Formula & Space group & System & experimental value & Method & Remark & Theoretical band gap E$_g$ [eV] \\
\hline
ScYN$_2$ & I4$_1$/amd & - & - & HISS & - & 1.54 \\
CoFeRh$_8$ & Cmmm & - & - & PBEsol & - & 0.00 \\
Ca2MgSbBi & Cmc21 & (010) surface, 8.7 Å film & - & N12-SX & - & 0.90 \\
Al$_2$Co$_3$Ti & Cmmm & - & - & PBEsol+DMFT & - & 0.00 \\
HfCuZn & P-6m2 & (11-20) surface, 12.8 Å film & - & r2SCAN & - & 0.00 \\
HgCa$_2$I$_4$ & R$\bar{3}$m & - & - & HISS+SOC & - & 4.13 \\
BeRbF$_3$ (001) surface & P2$_1$2$_1$2$_1$ & slab thickness = 12.5 Å & - & LDA & - & 6.04 \\
Nb$_2$SnBaO$_8$ & C2/m & - & - & HSE03 & - & 5.64 \\
hexagonal YH$_3$O$_3$ (0001) surface & P6$_3$/m & slab thickness = 7.0 Å & - & HSE06 & - & 5.54 \\
SnMgSr$_2$ & Fm$\bar{3}$m & - & - & HISS & - & 0.00 \\
Ni$_5$Ta & C2/m & - & - & HSE12s & - & 0.00 \\
InAgSr & P$\bar{6}$2m & - & - & HISS & - & 0.00 \\
CdLiPSe$_4$ & I$\bar{4}$ & - & - & r2SCAN & - & 2.18 \\
Cr$_3$CAs & Cmcm & - & - & HSE06 & not the ground state & 0.00 \\
SnTa$_8$ (110) surface & I4/mmm & slab thickness = 20.8 Å & - & r2SCAN & - & 0.00 \\
InNb$_3$ (110) surface & P4/mmm & slab thickness = 12.0 Å & bulk InNb3 (Pm-3n): band gap = 0 eV (a metal, no gap) & HSE06 & - & 0.00 \\
SnBa$_4$S$_5$ & I4/m & - & - & HSE06 & - & 2.35 \\
In$_3$Te$_4$ & C2/m & - & - & optB88-vdW & - & 0.00 \\
Al$_4$NiLa$_2$Ge$_2$ (100) surface & I4/mmm & slab thickness = 4.2 Å & - & LDA & - & 0.00 \\
GeS & P6$_3$mc & 2D sheet, layer number N = 1 & GeS (Pnma): band gap = 1.6 eV (nanostructure, 60 layers, absorption edge) & HSE06 & - & 3.25 \\
AgYS$_2$ & P$\bar{4}$2$_1$m & - & - & HSE06 & - & 2.25 \\
Y2Pd2Cu3 & C2/m & (110) surface, 7.7 Å film & - & rev-vdW-DF2 & - & 0.00 \\
Sn$_6$AuPdSb$_2$ & - & (100) slab, thickness ≈ 12 Å, indices referred to the ordered cell, In substituted for the outermost Sn & - & BEEF-vdW & - & 0.00 \\
LiBa2CuP2 & P-6m2 & (11-20) surface, 10.7 Å film & - & HISS & - & 1.49 \\
CdHg4Te5 & Imm2 & (010) surface, 11.5 Å film & bulk CdHg4Te5 (alloy, F-43m): band gap = 0.15 eV (295 K, standard empirical value) & r2SCAN & - & 0.93 \\
In$_2$Y$_6$N (111) surface & Fm$\bar{3}$m & slab thickness = 11.1 Å & - & HSE06 & - & 0.00 \\
Ca5ZnPb3 & P63/mcm & - & - & r2SCAN & - & 0.00 \\
SnGa$_2$ZnN$_4$ & Pmm2 & - & - & HSE06 & - & 1.09 \\
TiRh2Si & I4/mmm & (100) surface, 3.9 Å film & - & r²SCAN+SOC & - & 0.00 \\
Ba3Ca3Mg2 & C2/m & - & - & PBEsol & - & 0.00 \\
TiScGe$_4$ & Amm2 & - & - & HSE06 & - & 0.00 \\
Co$_6$W$_7$ (10$\bar{1}$1) surface & R$\bar{3}$m & slab thickness = 4.1 Å & - & r²SCAN+rVV10 & - & 0.00 \\